DFT results

| crystal | space group | system | functional | remark | result | experiment |
|---|---|---|---|---|---|---|
| CaPb$_2$B$_6$O$_{12}$ | R$\bar{3}$ | - | r2SCAN+rVV10 | - | atomic volume 11.6 Å^3/atom | - |
| ZnBa$_2$O$_3$ | P$\bar{3}$m1 | - | SevenNet-0+D3(BJ) (machine-learned potential) | - | ΔH$_f$ -2.05 eV per atom | - |
| C$_4$H$_6$I$_2$N$_2$Zn | Cmcm | 8 GPa | HSE06+D3(BJ) | - | calculated VBM–CBM gap 3.98 eV | - |
| AlRuCo | P3m1 | - | PBEsol+DMFT | - | largest lasting magnetic moment of any d shell in the paramagnetic regime 0.859 μ_B; highest instantaneous on-site magnetic moment of the d electrons 1.664 μ_B; m*/m$_{band}$ 1.866 | - |
| Mg3Cd4Se7 | R3m | - | LDA | doubtful: it includes the strain energy of another functional's geometry | ΔH$_f$ -0.80 eV per atom | - |
| Ag$_2$USi$_2$ | I4/mmm | - | optB88-vdW | - | atomic volume 18.6 Å^3/atom | - |
| GaAu | P2$_1$/m | same cell size and shape as AuAl | HSE06 | - | calculated VBM–CBM gap 0.00 eV | unstrained GaAu (Pnma): band gap 0 eV (a metal, no gap) |
| Ta$_3$YO$_9$ | Pnma | same cell size and shape as LaTa$_3$O$_9$ | PBEsol | - | calculated VBM–CBM gap 2.73 eV | - |